- NpSn₃ in Pm3̄m, cubic, (001) in-plane biaxial strain of +1.5%: GGA-PBEsol net magnetization 0.0 μ_B/atom
- C₁₄H₁₂N₂O₄ in P1̄, triclinic, at 3 GPa: rVV10 volume 8 Å3/atom; vs experiment: C14H12N2O4 (P-1) at ambient pressure: volume 9.58 Å³/atom (150 K, diffraction)
- TaTiIr₁₀ in Pmmm, orthorhombic: r2SCAN meta-GGA volume 15 Å3/atom
- SnO2 in I-42d: Hartree-Fock incompressibility 16 GPa; vs experiment: SnO2 (rutile, P42/mnm): bulk modulus 218 GPa (K' fixed at 7)
- Cd₃MgO in Pm3̄m, cubic: HSEsol+SOC volume 20 Å3/atom
- Zr₂NiAs₂ in P6₃/mmc, hexagonal: r2SCAN meta-GGA mean density of states in a window of roughly ±0.2 eV centred on E_F 0.192 states/eV per atom, Hill shear modulus 74.06 GPa, isotropic Young's modulus in the Voigt–Reuss–Hill (VRH) scheme 190.3 GPa, elastic stiffness c11 261.7 GPa, elastic stiffness c12 116.3 GPa, elastic stiffness c13 106.4 GPa
- KAlO2 in Pbca: HLE16 (remark: doubtful) hole conductivity effective mass (directional harmonic mean) 4.628 m_0
- ordered Zr₀.₂Ti₀.₈S₂ in P3̄m1, trigonal: r2SCAN+D3(BJ) volume 20 Å3/atom